With r2SCAN meta-GGA, we obtain for two CsCl-type NiAl(110) crystals separated by 7 atomic planes of rock-salt TaN(111) with Ta termination (layers named in order from the bottom, domain matching 8:11:8 in surface cells, strain within 2.4%, close-packed rows offset in azimuth by 8° then 8° relative to the preceding layer) (remark: an idealized interface) an interlayer distance between TaN and the upper NiAl of 2.28 Å, a nearest-neighbor N-Al distance (shortest) across the upper TaN/NiAl interface of 3.59 Å, a nearest-neighbor N-Ni distance (shortest) across the upper TaN/NiAl interface of 3.43 Å, a nearest-neighbor Ta-Al distance (shortest) across the upper TaN/NiAl interface of 2.64 Å and a nearest-neighbor Ta-Ni distance (shortest) across the upper TaN/NiAl interface of 2.47 Å.

Calculations on a Ga atom (neighbours O at 1.84, 1.86, 1.94 and 2.13 Å; nearest metal Zn at 2.52 Å; 2.67 Å from the defect) at an O vacancy holding one H (charge 0; as H on metal; the missing O was bonded to 3 Ga; nearest metals Ga at 1.5 Å, Ga at 2.0 Å, Ga at 2.7 Å, Zn at 2.8 Å and Zn at 3.4 Å) in Ga-Zn-O in the amorphous phase (Ga:Zn at. ratio 2:1) with LAK on r2SCAN geometries (remark: a learned potential made the glass; this form is never the stable one in HSE06) yield a spin-up minus spin-down s-electron count in the atomic PAW sphere of 0.055 electrons, a p-projected spin density integrated over the atomic PAW sphere of 0.059 electrons and a d-orbital spin population in the atom's PAW sphere of 0.015 electrons.

Calculations on PH3/m-HfO2(-111) (clean surface) (intact molecule, surface coverage 0.76 nm^-2) with RPA@PBEsol//r2SCAN+rVV10 (remark: not checked against measurements) yield an adsorption energy E_ads (negative = exothermic) of -0.68 eV.

With HSE06-D3(BJ)//r2SCAN+rVV10, we obtain for the reaction Ti* + 4 F* + 3 HCl(g) → Ti vacancy + TiFCl3(g) + 3 HF(g) at a top Ti atom (originally bonded to 4 O and 2 F) on fluorinated anatase TiO2(101) at 10.3 F/nm² (cell area 1.16 nm²) (remark: r2SCAN+rVV10 missed its lab check on which materials etch) a total reaction energy per atom removed of 4.14 eV.

Calculations on a free-standing (011) film of 8 cation layers cut from polar orthorhombic (Pca21) Hf0.5Zr0.5O2 (polar axis c, Hf and Zr in alternate planes, with 1 × (F⁻ added on the positive face and H⁺ added on the negative face) per 37 Å² cell) with one-shot HSE06 on r2SCAN+rVV10 orbitals and geometries (remark: not checked against measurements; rough, as the bare film leaves this phase) yield an energy of reaction of the pristine film with HF, per charge pair formed on its faces (negative if exothermic) of -1.373 eV.

With HSE06 on r2SCAN geometries, we obtain for an O atom (bonded to 2 In and 2 Zn; 2.51 Å from the defect) at interstitial H (charge -1; as H on metal; nearest metals Zn at 1.7 Å, In at 1.9 Å, Zn at 3.0 Å, Ga at 3.3 Å and Ga at 3.5 Å) in low-density amorphous structure of InGaZnO4 at 5.53 grams per cubic centimetre (remark: such values missed their lab check; a learned potential made the glass; usually not the lowest form at this charge) a ¹⁷O quadrupolar coupling constant C_Q of -2.37 MHz.

Calculations on the reaction Cu(hfac)(cod)* → Cu(cod)* + hfac* on Cu(111) (cod: 1,5-cyclooctadiene, hfac: hexafluoroacetylacetonate) with harmonic transition-state theory on r2SCAN+rVV10//rev-vdW-DF2 (remark: the same calculation in rev-vdW-DF2 missed its lab check on barriers; no saddle was found on the path) yield a 200 °C forward rate constant, log10(k/s⁻¹) of 13.0, a 300 °C forward rate constant, log10(k/s⁻¹) of 13.1, a 400 °C forward rate constant, log10(k/s⁻¹) of 13.1 and a common logarithm of the reaction probability per molecule striking the surface from the gas at 300 °C of 0.0.

With r2SCAN+rVV10, we obtain for MoCl5 adsorbed on a full inhibitor layer of pyrrole (bound by pyrrole → C4H4N* + ½ H2; 3.9 per nm²), less one molecule per cell, on pristine (100) surface of TiN (supercell area of 1.78 nm²) a shortest chlorine–titanium distance, from the molecule to the surface of 2.42 Å, a precursor Mo height above the top non-hydrogen atom of the undisturbed layer of -0.5 Å and an adsorbate net charge from Bader analysis of -1.27 e.

Calculations on the gas-phase dissociative ionization e⁻ + Si(OH)3(OEt) → Si(OH)2(OEt) + OH⁺ + 2 e⁻ with ωB97M-V//ωB97X-D3(BJ) (remark: not checked against measurements) yield a reaction threshold energy from thermochemistry at 0 K of 18.90 eV.

With r2SCAN on r2SCAN+rVV10 geometries, we obtain for a surface Mo atom (bonded to 10 Mo, and to Xe of the adsorbate; level with the adsorbate-free surface's top heavy atom) beside reacted XeF2 (split into Xe (on Mo) and 2 × F (on Mo)) on Mo(110) (clean surface) (at a coverage of 0.89/nm²) (remark: other products may be lower) a Bader charge on Mo in the ground state of 0.01 e and a Bader charge on core-ionised Mo, counting the hole's positive charge of -0.41 e.

Calculations on free-standing 2H-MoSe2 monolayer containing Zr_Mo beside V_Se with rev-vdW-DF2 (remark: a lower bound, as the guest's own compounds aren't counted; not checked against measurements) yield a neutral-state formation energy at Mo-rich chemical potentials, with hexagonal close-packed zirconium as the Zr source of 0.99 eV and a neutral-state formation energy at Se-rich chemical potentials, with hexagonal close-packed zirconium as the Zr source of 0.07 eV.

Calculations on single Mg atom on freestanding GaSe monolayer with one Se vacancy in the top Se layer (adatom arriving from the upper side, at its relaxed position) with r2SCAN+rVV10 (remark: this method missed its lab check) yield a height relative to the layer mid-plane (negative below) of 2.98 Å.

Calculations on the gas-phase electron-impact dissociative ionization e + WCl4(NH2) → WCl3(NH2)⁺ + Cl + 2e with ωB97M-V//ωB97X-D3(BJ) (remark: not checked against measurements) yield a reaction threshold energy from thermochemistry at 0 K of 10.72 eV.

Calculations on cleavage of the SiH2Br–Br bond in gas-phase SiH2Br2 with B2GP-PLYP-D3(BJ)//ωB97X-D3(BJ) (remark: not checked against measurements) yield a bond dissociation energy at 0 K of 3.88 eV.

Calculations on the splitting of Al(CH3)Br* into AlBr* and CH3* on the Al3Ta(110) surface with aluminum as the outermost layer with harmonic transition-state theory on r2SCAN+rVV10//rev-vdW-DF2 (remark: the same calculation in rev-vdW-DF2 missed its lab check on barriers; the surface itself rearranges; the saddle has no imaginary mode on a rigid slab) yield a log10 of the reverse rate constant in s⁻¹ at 300 °C, per site at unit coverages of 13.0.

Calculations on cubic LiCu2Si (lithium copper silicide) (Fm-3m, no. 225) with RPBE yield a unit-cell edge length a of 5.825 Å. When it is measured, a = 5.776 Å (diffraction).

Calculations on the gas-phase ligand exchange Ir(EtCp)(cod) + Al(CH3)3 → Ir(CH3)(cod) + Al(EtCp)(CH3)2 (cod: 1,5-cyclooctadiene) with PW6B95-D3(BJ)//ωB97X-D3(BJ) (remark: not checked against measurements) yield a heat of reaction ΔH at 298 K of 168.8 kJ mol⁻¹.

With r2SCAN meta-GGA, we obtain for cubic GaAs (gallium arsenide) (F-43m, no. 216) (uniaxial tension along [100] superimposed on a constant hydrostatic pressure of 4 GPa, other stress components relaxed, stress and strain relative to the hydrostatic state) a lateral strain ε_lat parallel to [010] at 1% axial extension of -0.3 %, a lateral strain ε_lat parallel to [010] at 2.5% axial extension of -0.8 %, a lateral strain ε_lat parallel to [010] at 5% axial extension of -1.5 %, a lateral strain ε_lat parallel to [010] at 7.5% axial extension of -2.2 %, a lateral strain ε_lat parallel to [010] at 10% axial extension of -2.8 % and a lateral strain ε_lat parallel to [010] at 12.5% axial extension of -3.3 %.

With ωB97M(2)//PBE0-D3(BJ), we obtain for the gas-phase reaction B(tBu)Cl2 → BHCl2 + Me2C=CH2 (remark: the same calculation in ωB97M-V missed its lab check) a ΔH^‡(298 K), single step of 173.7 kJ mol⁻¹.

With ωB97M-V/C-PCM//B3LYP-D4, we obtain for the aqueous cleavage of the Ge-Sn bond of GeF3-SnH3 (a cluster model of GeSn) by HF (3 further explicit waters, etchant at 1 mol/L, associative path) (remark: this method missed its lab check) a Gibbs energy of activation at 25 °C taken as the largest increase from the reactants or any preceding minimum of 189.2 kJ mol⁻¹ and a base-10 logarithm of the per-bond Eyring rate in s⁻¹ at 25 °C and an etchant concentration of 1 mol L⁻¹ of -20.3.

Calculations on a Zn atom (bonded to 5 O at 1.93 to 2.31 Å) in amorphous indium gallium zinc oxide with an atomic ratio of In:Ga:Zn = 4:1:1 (quenched sample no. 1, free of defects) with r2SCAN with semicore states (remark: such values missed their lab check; a learned potential made the glass) yield a QCC C_Q for Zn-67 of -21.3 MHz.

Calculations on the band of the skeletal bend at Mo bonded to Cl and four O (mixed with the Zn-O stretch of O bonded to Mo and Zn; the higher in wavenumber of 2 such; one mode per cell) at the reacting site after the step O-H* + MoO2Cl2 → O-MoO2Cl* + HCl on hydroxylated wurtzite ZnO(0001), with 5.6 bridging OH per nm² (1.1 nm² cell) with GGA-PBEsol (remark: such values missed their lab check in r2SCAN+rVV10; the slab has an unscreened polarization field; the product may have lower forms) yield a band position (harmonic approximation) of 412 cm-1.

With ωB97M-V//ωB97X-D3(BJ), we obtain for gaseous BCl(NMe3) (name: chloro(trimethylamine)boron) an E(cation, optimized) − E(cation, neutral geometry) of -0.78 eV.

With PBE0-D3(BJ)//ωB97X-D3(BJ), we obtain for the gas-phase ion-pair formation e⁻ + SiH3(OPh) → SiH2(OPh)⁺ + H⁻ + e⁻ (remark: not checked against measurements) a reaction threshold energy from thermochemistry at 0 K of 10.25 eV.